Simulation summary

Crystal  Space group  Case  Theory  Remark  Maximum zone-center phonon frequency (no LO-TO splitting) [cm⁻¹]  experimental value
BaCr2Sb2S  P4/mmm  -  PET-OMat-S (machine-learned potential)  without LO-TO splitting  296  -
HfPtSe2Te2  P2/m  -  PBE+D3(BJ)  without LO-TO splitting  197  -
alpha-elemental tin  Fd-3m  -  BLYP  without LO-TO splitting  162  Sn (diamond cubic (alpha-Sn), Fd-3m): highest zone-centre phonon 198 cm⁻¹ (film, 300 K, Raman spectroscopy)
AlAgPtNi  F-43m  -  PET-OMat-S (machine-learned potential)  without LO-TO splitting  232  -
SnAuAg2  Pm  -  MACE-MPA-0 (machine-learned potential)  without LO-TO splitting  127  -
Ga5InAs6  P3m1  -3% uniaxial strain along [0001]  MACE-MPA-0+D3(BJ) (machine-learned potential)  without LO-TO splitting  268  -
MoNbN2  P-3m1  -  GGA-PBEsol  without LO-TO splitting  612  -
HfCsBr3  P6_3/mmc  -  SevenNet-l3i5 (machine-learned potential)  without LO-TO splitting  160  -
marcasite iron ditelluride  Pnnm  -  r²SCAN  without LO-TO splitting  270  -
germanium(II) sulfide (GeS)  -  two-dimensional crystal  DFT-LDA  without LO-TO splitting  330  -
3R-silver indium oxide  -  -3.6% biaxial strain in the (10-10) plane  PET-OMAD-S (machine-learned potential)  without LO-TO splitting  653  unstrained AgInO2 (3-layer polytype, R-3m): highest zone-centre phonon 614 cm⁻¹ (powder, Raman)
Mg4S2SeTe  P3m1  -4.5% biaxial strain in the (0001) plane  GGA-PBE  without LO-TO splitting  398  -
L12 Pt3Ti  Pm-3m  -2.4% biaxial strain in the (001) plane  r²SCAN  without LO-TO splitting  194  -
HgZnSSe  R3m  -  GGA-PBEsol  without LO-TO splitting  295  -
CdI2-type platinum(IV) selenide  -  -  DFT-LDA  without LO-TO splitting  220  -
Sn2CsPCl6  P4/mmm  -  PET-OMAD-S (machine-learned potential)  without LO-TO splitting  192  -
SiGe  P-6m2  -0.5% biaxial strain in the (10-10) plane  Tersoff (force field)  without LO-TO splitting  509  Si0.5Ge0.5 (diamond-type random alloy, Fd-3m): highest zone-centre phonon 490 cm⁻¹ (film, 300 K, Raman scattering)
TiSc5N6  P-3m1  -  PET-OMat-S (machine-learned potential)  without LO-TO splitting  627  -
ZnMg5S5Se  P2  -  PET-OMAD-S (machine-learned potential)  without LO-TO splitting  372  -
carbon (C)  -  two-dimensional crystal, +1.5% uniaxial strain along a shortest lattice vector  DFT-LDA  without LO-TO splitting  1571  -
TiZrBa2O6  Fm-3m  -1% biaxial strain in the (001) plane  PET-OMat-S (machine-learned potential)  without LO-TO splitting  761  -
InScN2  R-3m  -  GGA-PBE  without LO-TO splitting  560  -
HfSTe  -  two-dimensional crystal, +2% biaxial strain in its plane  PET-MAD-S 1.6 (machine-learned potential)  without LO-TO splitting  266  -
Pb2ZrHfO6  R3m  -  GGA-PBE  without LO-TO splitting  776  -